First-principles data

gamma-cuprous bromide
functional: BEEF-vdW
cell parameter a: 5.810 angstrom
experimental value: a = 5.691 Å (sphalerite, 298 K)

zircon-type YAsO4 (I41/amd)
functional: LDA
cell parameter a: 6.977 angstrom
unit-cell parameter c: 6.230 angstrom
experimental value: a = 7.039, c = 6.272 Å (chernovite, single crystal)

CuAl2-type iron hemiboride
functional: HSE06+D3
cell parameter a: 5.062 angstrom
unit-cell parameter c: 4.265 angstrom
experimental value: a = 5.109 Å (tetragonal)

Zn2MoO4(TeO3) (P21)
functional: LDA
cell parameter a: 5.092 angstrom
b-axis length: 8.211 angstrom
unit-cell parameter c: 7.056 angstrom
angle β between lattice vectors a and c: 98.79 degrees

L12 FePd3 (Pm-3m)
functional: revPBE+D3
cell parameter a: 3.824 angstrom
experimental value: a = 3.851 Å (cP4, L1_2 type)

CsNbB2O6 (Pmn21)
functional: optB88-vdW
cell parameter a: 7.596 angstrom
b-axis length: 3.985 angstrom
unit-cell parameter c: 9.741 angstrom
experimental value: a = 7.527, b = 3.988, c = 9.717 Å (diffraction, on the paper's own axes)

zabuyelite (dilithium carbonate) (C2/c)
functional: MS2
cell parameter a: 8.291 angstrom
b-axis length: 4.960 angstrom
unit-cell parameter c: 6.153 angstrom
angle β between lattice vectors a and c: 114.01 degrees
experimental value: a = 8.345, b = 4.975, c = 6.16 Å (4 K, neutron powder diffraction, on the paper's own axes)

thallium lead triiodide (Cmcm)
functional: rev-vdW-DF2
cell parameter a: 4.629 angstrom
b-axis length: 14.963 angstrom
unit-cell parameter c: 11.870 angstrom
experimental value: a = 4.625, b = 14.885, c = 11.857 Å (diffraction, on the paper's own axes)

dirhenium heptoxide (P212121)
functional: vdW-DF-cx
cell parameter a: 5.466 angstrom
b-axis length: 12.556 angstrom
unit-cell parameter c: 15.550 angstrom
experimental value: a = 5.448, b = 12.508, c = 15.196 Å (diffraction, on the paper's own axes)

CCoTS (I-42m)
functional: r²SCAN0
cell parameter a: 5.403 angstrom
unit-cell parameter c: 10.835 angstrom
experimental value: a = 5.396, c = 10.789 Å (X-ray powder diffraction)

LaSbS2Br2 (P21/c)
functional: r²SCAN+D4
cell parameter a: 8.798 angstrom
b-axis length: 9.263 angstrom
unit-cell parameter c: 17.398 angstrom
angle β between lattice vectors a and c: 104.30 degrees

rock-salt lead(II) telluride (Fm-3m)
functional: BEEF-vdW
cell parameter a: 6.640 angstrom
experimental value: a = 6.462 Å (cubic, 299 K)

SrB6 (Pm-3m)
functional: PBE
cell parameter a: 4.197 angstrom
experimental value: a = 4.19 Å (cubic hexaboride)

lanthanum copper oxytelluride (P4/nmm)
functional: HSE06+D3
cell parameter a: 4.120 angstrom
unit-cell parameter c: 9.102 angstrom
experimental value: a = 4.181, c = 9.342 Å (Rietveld refinement of powder diffraction)

holmium mononitride (Fm-3m)
functional: HSE06+D3
cell parameter a: 4.800 angstrom
experimental value: a = 4.865 Å (powder)

tantalum(IV) chloride (C2/m)
functional: revPBE+D3
cell parameter a: 11.668 angstrom
b-axis length: 6.767 angstrom
unit-cell parameter c: 8.176 angstrom
angle β between lattice vectors a and c: 131.93 degrees
experimental value: a = 11.898, b = 6.775, c = 8.145 Å (diffraction cell quoted from ICSD 402406, on the paper's own axes)

Mg2GeSe4 (Pnma)
functional: LAK
cell parameter a: 13.603 angstrom
b-axis length: 7.904 angstrom
unit-cell parameter c: 6.392 angstrom

chromic oxide (R-3c)
functional: revPBE
cell parameter a: 4.983 angstrom
unit-cell parameter c: 13.867 angstrom
experimental value: a = 4.953, c = 13.578 Å (diffraction)

pyrite-type osmium(IV) sulfide
functional: r2SCAN
cell parameter a: 5.638 angstrom
experimental value: a = 5.619 Å (cubic)

type-I clathrate Ba4Au3Ge20
functional: PBE+D3
cell parameter a: 10.830 angstrom
experimental value: a = 10.799 Å (diffraction)

pentasilver orthoperiodate (R-3c)
functional: BEEF-vdW
cell parameter a: 6.059 angstrom
unit-cell parameter c: 33.130 angstrom
experimental value: a = 5.937, c = 32.147 Å (diffraction)

α-NiS (P63/mmc)
functional: rev-vdW-DF2
cell parameter a: 3.437 angstrom
unit-cell parameter c: 5.168 angstrom
experimental value: a = 3.44 Å (high-temperature form, NiAs type)

tetragonal SrC2 (I4/mmm)
functional: r2SCAN
cell parameter a: 4.101 angstrom
unit-cell parameter c: 6.805 angstrom
experimental value: a = 4.11 Å

filled skutterudite CeFe4P12 (Im-3)
functional: r²SCAN+rVV10
cell parameter a: 7.745 angstrom
experimental value: a = 7.792 Å (filled skutterudite, cubic, single crystal, 297 K, X-ray azimuthal scan of 002 reflection)